Calculated properties

[PET-OMat-S (machine-learned potential)] Ba₂CuO₂Cl in R3̄m, +2% (0001) biaxial strain: average volume per atom = 26.5 Å³ per atom [experiment: unstrained Ba2CuO2Cl (R-3m): volume 24.99 Å³/atom (diffraction)]